DFT results

| formula | space group | functional | remark | atomic volume [Å^3/atom] | experimental value |
|---|---|---|---|---|---|
| TiW3 | Immm | DFT (PBEsol) | - | 15.6 | - |
| TiNb4 | C2/m | optB88-vdW | - | 17.9 | - |
| La3GdCd12 | P-6m2 | DFT (PBEsol) | - | 24.4 | - |
| Hf2Pt2InSb | I-42d | r2SCAN meta-GGA | - | 21.3 | - |
| Al2Si2S5O | Cm | Hartree-Fock | - | 18.2 | - |
| YNiAl2 | Cmmm | r2SCAN meta-GGA | - | 18.4 | - |
| YSc5Rh3Pd3 | Imm2 | HSE06 hybrid DFT | - | 17.8 | - |
| TiPt3S3Se5 | Cm | rev-vdW-DF2 | - | 20.5 | - |
| Hg3Se2Te | Cc | DFT (PBEsol) | - | 30.6 | - |
| NbWSe4 | Pmma | HSE06+D3(BJ) | - | 19.6 | - |
| CaRuSn | P4/nmm | DFT (PBEsol) | - | 23.1 | - |
| Sb5As3Se12 | Pm | HSE06+D3 | - | 26.7 | - |
| YPo | Fm-3m | r2SCAN meta-GGA | - | 31.8 | volume = 30.53 Å³/atom (diffraction) |
| ZrIrPtZn | I-4m2 | PET-OMAD-S (machine-learned potential) | - | 15.6 | - |
| ZrAuGa | P-6m2 | PET-MAD-S 1.6 (machine-learned potential) | - | 18.6 | - |
| Ta2VO6 | C2/m | r2SCAN meta-GGA | - | 12.5 | Ta2VO6 (P42/mnm): volume = 11.05 Å³/atom (diffraction) |
| Ti2RhSi2 | C2/m | vdW-DF2 | - | 15.8 | - |
| Ba5Se3STe | Imm2 | DFT (PBEsol) | - | 36.0 | - |
| PdIn2 | Fm-3m | DFT (PBEsol) | - | 21.4 | - |
| Nb2W5 | R-3m | r2SCAN meta-GGA | - | 16.4 | - |
| FePd3 | R-3m | r2SCAN meta-GGA | - | 14.4 | - |
| Pt10NiPd | Cm | r2SCAN meta-GGA | doubtful | 15.1 | - |
| NaSr2O6I | Fm-3m | WC | - | 13.5 | - |
| CuZn2Al | Pmmn | MACE-MPA-0 (machine-learned potential) | - | 13.9 | - |